Mo2Si3C5 in R3m | PET-OMAD-S (machine-learned potential) | elastic constant C44 57.96 GPa | Poisson's ratio (Hill average) 0.320 | longitudinal speed of sound in a polycrystal 8.233 km/s | transverse speed of sound in a polycrystal 4.234 km/s | elastic Debye temperature 631.1 K
γ-InSe in R3m, pressure: 4.5 GPa | r2SCAN+D3(BJ) (remark: without LO-TO splitting) | highest zone-center phonon 248 cm-1 [lab value: InSe (gamma (layered), R3m) at ambient pressure: highest zone-centre phonon = 227 cm⁻¹ (Raman)]
molybdenum nitride (Mo2N) in P63/mmc | TM | density of states within about 0.2 eV of the Fermi level 0.797 states/eV per atom
barium strontium silver selenide (Ba3SrAg4Se6) in Cm, -1% (100) biaxial strain | DFT-PBEsol | calculated smallest direct gap 0.997 eV
In2Bi3SbTe2 in P1 | DFT (LDA) (remark: doubtful: it includes the strain energy of another functional's geometry) | formation energy -0.11 eV/atom
HfZrSi2As2 in P4mm, in the unit cell of HfZrGe2As2 | DFT-r2SCAN | mean distance to the nearest neighbour 2.713 Å | mean distance from the Si site to its 8 nearest neighbours 2.732 Å
In2AlGaP2Sb2 in Cm, -0.8% (010) biaxial strain | DFT-PBEsol | lowest optical phonon at the zone centre (negative if imaginary) 37.43 cm⁻¹
NbSnS2Se2 in P-6m2, at 1 GPa | r2SCAN+D3(BJ) | density of states within about 0.2 eV of the Fermi level 0.590 states/eV per atom
niobium tungsten ruthenium silicide (NbWRu6Si4) in I4/mmm, -1% [001] uniaxial strain | DFT-PBEsol | lattice constant a 4.090 Å | lattice constant c 18.79 Å | density 10.52 g/cm³ | mean distance to the nearest neighbour 2.518 Å | shortest distance from Nb to its first shell of neighbours 2.751 Å | longest distance from Nb to its first shell of neighbours 3.199 Å
Mg-Cu-Tl compound Mg3Cu2Tl in P4/mmm | DFT-r2SCAN | lowest optical phonon at the zone centre (negative if imaginary) 41.97 cm⁻¹
CdZn3S3Te in P3m1, +1.5% [1-100] uniaxial strain | DFT-PBEsol (remark: without LO-TO splitting) | highest zone-center phonon 329 cm-1
Ca3SeC3 in P-6m2, -2.25% [0001] uniaxial strain | DFT-r2SCAN | energy relative to the unstrained cell 3.994 meV/atom | uniaxial stress, positive in tension -2.998 GPa
Ni-Au-Ag compound Ni2AuAg in Fm-3m, in the unit cell of Ni2AuSn | DFT-PBEsol | magnetic moment 0.12 μB/atom
cubic RuSe2 | PET-OMAD-S (machine-learned potential) | longitudinal speed of sound in a polycrystal 5.787 km/s | transverse speed of sound in a polycrystal 3.483 km/s | elastic Debye temperature 443.9 K
CaSn2Br6 in R-3m | SOGGA (remark: doubtful: it includes the strain energy of another functional's geometry) | formation energy -1.30 eV/atom
Sc2GeTe in P63/mmc | AM05 | density of states within about 0.2 eV of the Fermi level 0.229 states/eV per atom
Zr2GeSnO8 in I-4 | PET-MAD-S 1.6 (machine-learned potential) (remark: without LO-TO splitting) | highest zone-center phonon 758 cm-1
Ru-Ni-Al compound Ru2NiAl3 in P-3m1, +1.5% (0001) biaxial strain | SevenNet-0 (machine-learned potential) | lowest optical phonon at the zone centre (negative if imaginary) 69.98 cm⁻¹
CaGeP2 in I-42d | DFT-r2SCAN | volume 23.0 Å³/atom
Nb2B in R3m, on the lattice of Zr2B | HISS | calculated band gap 0.00 eV
Mg-Ag-Al compound MgAg2Al2 in C2/m, under biaxial strain of +3.6% in the (001) plane, other dimensions fixed | DFT-PBEsol (remark: without LO-TO splitting) | highest zone-center phonon 287 cm-1
Re2S2SeTe in P3m1 | r2SCAN+rVV10 | lowest optical phonon at the zone centre (negative if imaginary) 18.90 cm⁻¹
NaAgZnSnS4 in I-4 | DFT-HSE06 | highest zone-centre vibration of the computed cell 348.4 cm⁻¹ | energy of mixing from Ag2ZnSnS4 and Na2ZnSnS4 in the I-42m structure -1.907 meV/atom
Ca-La-Pd-Zn compound CaLaPdZn2 in Imm2, +2.4% (100) biaxial strain | r2SCAN+SOC | volume 23.1 Å³/atom
BaZrAs2O8 in C2/m, in the unit cell of BaTiAs2O8 | DFT-HSE06 | mean distance to the nearest neighbour 1.791 Å | mean distance from the Zr site to its 6 nearest neighbours 2.061 Å
BaPdSi3 in Fmm2 | HISS | volume 19.6 Å³/atom
silver zinc zirconium telluride (Ag2ZnZrTe4) in I-4 | SevenNet-l3i5 (machine-learned potential) (remark: without LO-TO splitting) | highest zone-center phonon 203 cm-1
InSiTe2S in C2, pressure: 2 GPa | r2SCAN+D3(BJ) (remark: without LO-TO splitting) | highest zone-center phonon 540 cm-1
yttrium gold germanide (YAu3Ge) in P4mm | AM05 | formation energy -0.49 eV/atom
barium palladium oxide (BaPdO3) in P6322 | SevenNet-l3i5 (machine-learned potential) | shear modulus (Hill average) 30.59 GPa | Young's modulus (Hill average) 81.24 GPa | elastic constant C11 98.51 GPa | elastic constant C12 58.63 GPa | elastic constant C13 50.48 GPa | elastic constant C33 228.2 GPa
Cs5CuO2Te in P4/mmm | DFT-PBEsol | formation energy -1.07 eV/atom
palladium aluminum antimonide (PdAlSb) in F-43m, in the unit cell of NiAlSb | DFT-PBEsol (remark: without LO-TO splitting) | highest zone-center phonon 281 cm-1